Crystal & Space group & Case & Method & Remark & Result & expt. \\
\hline
MnW3V8 & P-4m2 & - & PBEsol+DMFT & - & max. long-lived d moment (PM state) 2.309 μB; maximum equal-time d-shell moment 2.975 μB & - \\
C$_2$GeSi$_9$ & P3m1, trigonal & - & GFN1-xTB (tight binding) & - & stiffness matrix element C44 34.29 GPa; VRH Poisson's ratio 0.393; theoretical Vickers hardness (H$_v$, empirical model) 3.236 GPa; polycrystalline longitudinal elastic wave velocity v$_l$ 6.854 km s⁻¹; transverse acoustic velocity v$_T$ in polycrystalline form 2.880 km s⁻¹; Debye temperature from elastic constants 365.2 K & - \\
MnBeZn2O4 & I-42m & - & r2SCAN+rVV10 & - & maximum atom-resolved spin moment 4.165 μB & - \\
HfTaSe$_2$Te$_2$ & P2/m, monoclinic & - & LDA (VWN) & - & density of states within about 0.2 eV of the Fermi energy 0.477 states/eV per atom & - \\
MgZn$_2$Se$_3$ & P-4m2, tetragonal & - & DFT-LDA & doubtful: it includes the strain energy of another functional's geometry & formation energy per atom -0.84 eV atom⁻¹ & - \\
Ti$_3$Cr$_2$ & R-3m, rhombohedral & - & BEEF-vdW & - & bulk modulus B 150 GPa & - \\
Ag$_2$AuIn & F-43m, cubic & - & HSEsol & - & calculated E$_{gap}$ 0.00 eV & - \\
RbCuZnSe$_2$ & Cmme, orthorhombic & - & GGA-PBEsol & - & bulk modulus B 23 GPa & - \\
CuTaSn & P63/mmc & - & GGA-PBEsol & - & wavenumber of the lowest-lying optical phonon at the Brillouin zone centre (negative if imaginary) 77.04 1/cm & - \\
magnesium diazide & Fddd, orthorhombic & - & GGA-PBEsol & - & G$_{Hill}$ 5.34 GPa; Young's modulus E in the Hill approximation 13.30 GPa; VRH Poisson's ratio 0.246; polycrystalline longitudinal elastic wave velocity v$_l$ 3.359 km s⁻¹; transverse acoustic velocity v$_T$ in polycrystalline form 1.950 km s⁻¹ & - \\
argentous fluoride & P6$_3$/mmc, hexagonal & - & PBEsol+D3(BJ) & doubtful: it relaxed to a cell whose proportions differ from the given one's by over 8% & volume per atom 13.1 Å³ per atom & AgF (Fm-3m): volume = 14.89 Å³/atom (diffraction) \\
Ni$_5$AgSn$_2$ & Amm2, orthorhombic & - & HISS & - & density of states within about 0.2 eV of the Fermi energy 0.376 states/eV per atom & - \\
LiYS2 & I41/amd & +1.6% biaxial strain in the (001) plane, other dimensions held & r2SCAN meta-GGA & - & wavenumber of the lowest-lying optical phonon at the Brillouin zone centre (negative if imaginary) 105.3 1/cm; average ε$_∞$ 5.358; directionally averaged long-wavelength refractive index 2.315; linear birefringence (e-ray index minus o-ray index) -0.033 & - \\
Rh2In3 & P-3m1 & -2.4% uniaxial strain along [0001], other dimensions held & HSE06 hybrid DFT & - & density of states within about 0.2 eV of the Fermi energy 0.527 states/eV per atom; strain energy 8.847 meV atom⁻¹; tension-positive uniaxial stress -6.287 GPa & - \\
B19 MoRh & - & uniaxial strain ε = +2.4% along [010] & GGA-PBEsol & without LO-TO splitting & ω$_{max}$(Γ) 222 1/cm & - \\
Sr$_2$Mg$_3$O$_5$ & Immm, orthorhombic & uniaxial strain ∥ [001]: +1.6%, transverse dimensions constant & rVV10 & - & strain energy 2.005 meV atom⁻¹; tension-positive uniaxial stress 3.335 GPa & - \\
ZrTi$_2$Pt$_3$Si$_3$ & P3m1, trigonal & +1% (0001) biaxial strain & PET-OMat-S (machine-learned potential) & - & volume per atom 18.0 Å³ per atom & - \\
D019 WIr$_3$ & - & - & PET-OMat-S (machine-learned potential) & without LO-TO splitting & ω$_{max}$(Γ) 197 1/cm & - \\
NbSi2C3 & P3m1 & - & vdW-DF & - & density of states within about 0.2 eV of the Fermi energy 0.506 states/eV per atom & - \\
LaCoNiGa$_5$ & Imm2, orthorhombic & - & SG4 & - & volume per atom 16.4 Å³ per atom & - \\
NbIr$_3$ & Pm-3m, cubic & - & r2SCAN meta-GGA & - & volume per atom 14.8 Å³ per atom & volume = 14.72 Å³/atom (diffraction) \\
hexagonal close-packed elemental ruthenium & - & uniaxial strain ε = -2% along [1-100] & EAM (force field) & - & wavenumber of the lowest-lying optical phonon at the Brillouin zone centre (negative if imaginary) 141.0 1/cm & - \\
Mo$_3$S$_2$Se$_3$Te & Cm, monoclinic & - & rVV10 & doubtful & m$_e$* 0.66 mₑ & - \\
In$_4$AsBi$_3$ & R3m, rhombohedral & - & GGA-PBEsol & - & bulk modulus B 39 GPa & - \\
In$_3$Ga$_2$P$_2$Sb$_3$ & R3m, rhombohedral & at the lattice parameters of In$_3$Al$_2$P$_2$Sb$_3$ & HSE06 hybrid DFT & - & calculated E$_{gap}$ 0.00 eV & - \\
PbSi$_7$C$_8$ & R3m, rhombohedral & - & DFT-LDA & - & volume per atom 11.0 Å³ per atom & - \\
TaMoCo$_2$ & Pmmm, orthorhombic & - & r2SCAN meta-GGA & - & volume per atom 13.2 Å³ per atom & - \\
NbRhGe & F-43m, cubic & uniaxial strain ε = +1.5% along [110] & HSE06 hybrid DFT & - & calculated E$_g$^dir 1.655 eV & - \\
RbPSe$_3$ & Immm, orthorhombic & - & DFT-LDA & doubtful & m$_e$* 0.73 mₑ & - \\
LaAu$_4$In & F-43m, cubic & - & r2SCAN meta-GGA & - & formation energy per atom -0.52 eV atom⁻¹ & - \\
Sc$_2$MoAl$_5$ & I4mm, tetragonal & at the lattice parameters of Sc$_2$MoGa$_5$ & DFT-LDA & - & density of states within about 0.2 eV of the Fermi energy 0.482 states/eV per atom & - \\
Mn$_3$RuSn$_8$ & P422, tetragonal & - & GGA-PBEsol & - & density of states within about 0.4 eV of the Fermi energy 0.555 states/eV per atom; spin polarization near E$_F$ -24.37 %; G$_{Hill}$ 66.85 GPa; Young's modulus E in the Hill approximation 163.4 GPa; highest Gamma-point phonon wavenumber of the calculated cell 230.2 1/cm; maximum atom-resolved spin moment 3.057 μB & - \\